Q: What does GGA-PBE give for Mn3In [P-6m2, #187] (remark: doubtful)?
A: The density of states within about 0.4 eV of the Fermi level is 1.220 states/eV per atom, the spin polarisation near the Fermi level is 1.17 % and the largest spin moment on one atom is 2.529 μB.

Q: What does GGA-PBEsol give for BaCaZr2O6 [I-42m]?
A: The volume is 14 Å³/atom.

Task: estimate the PBE+D3 result for a sheet of Sb2Te3 [R-3m, #166] (1 ML).
Answer: calculated band gap 0.7 eV
When bulk Sb2Te3 (R-3m) is measured, the band gap is 0.28 eV.

Q: What does GGA-PBE give for TiNbGe4 [Amm2, #38]?
A: The density of states within about 0.2 eV of the Fermi level is 0.566 states/eV per atom.

Q: What does GGA-PBEsol give for a neutral oxygen vacancy (V_{O}) (next to 3 Sn) in ordered Sn0.75Si0.25O2 [R-3, #148] (relative to the pure elements, supercell of 24 atoms)?
A: The formation energy is 3.3 eV.

Task: estimate the GGA-PBEsol result for the (110) face of LiTiO2 [P4/mmm, #123] (film thickness 8.4 Å).
Answer: work function 2.5 eV

Q: What does GGA-PBEsol give for a neutral silicon vacancy (V_{Si}) (next to 4 Si) in GeSi2 [I-4m2, #119] (supercell of 30 atoms, under silicon-rich conditions)?
A: The formation energy is 3.5 eV.

Task: estimate the GGA-PBEsol result for the (11-20) face of GaAlAsSb [P3m1, #156] (film thickness 6.3 Å).
Answer: surface energy 0.6 J/m2

Q: What does GGA-PBE give for the (11-20) face of NbVN2 [P-6m2, #187] (film thickness 5.7 Å)?
A: The surface energy is 2.7 J/m2.

Task: estimate the GGA-PBEsol result for the (110) surface of B2 CoFe [Pm-3m] (11.9 Å film).
Answer: surface energy 2.7 J/m2

Q: What does SCAN give for ordered Ge0.5Si0.5O2 [P21/c, #14]?
A: The mean electron effective mass is 0.37 m_e.

Task: estimate the GGA-PBEsol result for the (100) face of ordered W0.5Mo1.5N [Imm2, #44] (film thickness 8.4 Å).
Answer: surface energy 2.3 J/m2